Simulation summary

rhombohedral Hg2AsI [R3m, No. 160], 2D slab, 3 layers thick by PBE+D3(BJ) (remark: doubtful) → E_vac − E_CBM 3.68 eV
MgSiO3, slab model of the (100) surface, thickness t ≈ 10 Å (ordered-cell indices) by HSE06@PBE → E_vac − E_CBM 2.88 eV
orthorhombic CaLiN(010) [Pnma, No. 62], 3.6 Å thick by TPSS → E_vac − E_CBM 1.95 eV
monoclinic Hg2P3Cl(001) [C2/c, No. 15], 3.7 Å thick by PBE → E_vac − E_CBM 3.33 eV
α-PbF2(010) [Pnma, No. 62], 7.8 Å thick by rVV10 → E_vac − E_CBM 2.63 eV
GaBa3N3, slab model of the (0001) surface, about 8 Å thick, orientation given in the ordered crystal's axes, with aluminum in place of the outermost gallium by PBEsol → E_vac − E_CBM 2.31 eV
orthorhombic SnHfS4(110) [Imma, No. 74], 10.4 Å thick by HSE06@PBE → E_vac − E_CBM 4.99 eV
rhombohedral Sb2Se2Te [R-3m, No. 166], 2D slab, thickness 1 layer by PBE+D4 → E_vac − E_CBM 4.56 eV
rock-salt SrSe(110) [Fm-3m, No. 225], 19.7 Å thick by HSE06@PBE → E_vac − E_CBM 1.99 eV [experimental value: SrSe (Fm-3m): electron affinity = 1.77 eV (temperature dependence of conductivity and thermionic emission)]
TiZrO4, slab model of the (100) surface, ca. 8 Å thick, outermost oxygen exchanged for selenium by PBE → E_vac − E_CBM 4.48 eV
rhombohedral Al2NP(11-20) [R3m, No. 160], 3.4 Å thick by PBEsol → E_vac − E_CBM 3.26 eV
orthorhombic LaSO(110) [Cmce, No. 64], 10.7 Å thick by PBEsol → E_vac − E_CBM 1.78 eV
orthorhombic SnSi2Ge3(010) [Imm2, No. 44], H-terminated 12.1 Å slab by LDA → E_vac − E_CBM 3.39 eV
Sc2Ge2S5 [P-3m1], sheet, 1 layer by LDA → E_vac − E_CBM 5.27 eV
trigonal AsSbCl3I3 [P3, No. 143], 2D slab, thickness 1 layer by r²SCAN+D3(BJ) (remark: doubtful) → E_vac − E_CBM 3.87 eV
cristobalite-type GeO2(001) [P4_12_12, No. 92], 9.1 Å thick by PBE → E_vac − E_CBM 6.01 eV
trigonal Zn3SSeTe(11-20) [P3m1, No. 156], 8.2 Å thick by PBEsol → E_vac − E_CBM 3.83 eV
Bi2GaSbTe6, 2D slab by AM05 → E_vac − E_CBM 4.76 eV
anatase TiO2 [I41/amd], (110) surface, 6.7 Å film by WC → E_vac − E_CBM 4.36 eV [experimental value: TiO2 (anatase, I41/amd): electron affinity = 3.9 eV]
monoclinic NbTaO5(010) [Cm, No. 8], 7.7 Å thick by AM05 → E_vac − E_CBM 3.92 eV
wurtzite InSb(10-10), 16.1 Å thick by HSE06 → E_vac − E_CBM 4.05 eV [experimental value: InSb (phase not stated): electron affinity = 4.59 eV (77 K)]
orthorhombic ZrHfO4(100) [Pmmn, No. 59], 5.4 Å thick by PBEsol → E_vac − E_CBM 2.15 eV
Si4C3Ge [Cm], (010) surface, 8.1 Å film by PBEsol → E_vac − E_CBM 4.38 eV
BiSbSe3, 2D slab, in-plane strain ε_xx = ε_yy = +1.5% by HSE06 (remark: doubtful) → E_vac − E_CBM 5.14 eV